Calculated properties

The (111) surface of Co4PtB3 [I4/mcm] was studied in r2SCAN, where its surface formation energy equals 1.98 J/m^2.
The (331) surface of Rh2ZnIn [Fm-3m] was studied in r2SCAN+rVV10, where its surface formation energy equals 2.18 J/m^2.
A neutral O vacancy in YAgO2 [R-3m] (O-rich) was studied in r2SCAN, where its defect formation energy equals 4.66 eV.
Within r2SCAN, KLaNi4As4 [P4/mmm] is found to have a magnetic moment of 0.00 μB/atom.
orthorhombic CuGeSiO<sub>5</sub> [Pnma] was studied in r2SCAN+U+rVV10, where its highest magnetic moment on any atom equals 0.74 μB, its magnetization equals 0.00 T and its energy of the lowest non-ferromagnetic order relative to the ferromagnetic state equals -2 meV per magnetic atom.
orthorhombic AlAc<sub>3</sub>Te<sub>6</sub> [P2<sub>1</sub>2<sub>1</sub>2] was studied in DD-RSH-CAM with spin-orbit coupling, where its calculated E<sub>gap</sub> equals 0.93 eV.
The (031) surface of BaCuSi [Immm] was studied in r2SCAN, where its surface formation energy equals 0.64 J/m^2.
Within r2SCAN+rVV10, orthorhombic Sc<sub>3</sub>Ge<sub>2</sub>Te [Pmmn] is found to have a G of 49 GPa and a Young's modulus (Y) of 121 GPa.
monoclinic OsPPo [P2<sub>1</sub>/c] was studied in HSE06, where its calculated lowest direct bandgap equals 1.57 eV and its calculated E<sub>g</sub> (with SOC) equals 1.18 eV.
Within r2SCAN+rVV10, trigonal AuBiS<sub>2</sub> [P3<sub>1</sub>21] is found to have a G of 15 GPa and a Young's modulus (Y) of 38 GPa.
hexagonal V<sub>5</sub>Ge<sub>3</sub> [P6<sub>3</sub>/mcm] was studied in r2SCAN, where its cell volume per atom equals 14.3 Å³ per atom. In experiments on V5Ge3 (P63/mcm), the volume is 14.23 Å³/atom (diffraction).
orthorhombic Al<sub>2</sub>Fe<sub>3</sub>B<sub>2</sub> [Cmmm] was studied in r2SCAN (remark: the magnetic order is undecided), where its highest magnetic moment on any atom equals 1.78 μB, its magnetization equals 0.00 T, its modulus of the electron spin polarization P(E<sub>F</sub>) equals 0.00 % and its energy of the lowest non-ferromagnetic order relative to the ferromagnetic state equals -1 meV per magnetic atom.
Within r2SCAN+rVV10, orthorhombic AlGa<sub>2</sub>As<sub>3</sub> [Pmn2<sub>1</sub>] is found to have a mass per unit volume of 4.80 g/cm3, an energy above the lowest-energy combination of other phases of 2 meV atom⁻¹ and a cohesive energy of 3.66 eV per atom.
Within r2SCAN+rVV10, LiBiS2 [I41/amd] is found to have a cell volume per atom of 21.3 Å³ per atom.
trigonal Th<sub>2</sub>Cs<sub>2</sub>As<sub>3</sub> [P-3m1] was studied in rev-vdW-DF2, where its cell volume per atom equals 39.0 Å³ per atom.
Within r2SCAN, tetragonal RhCoMnSb [P4/nmm] is found to have a formation energy per atom of -0.33 eV per atom.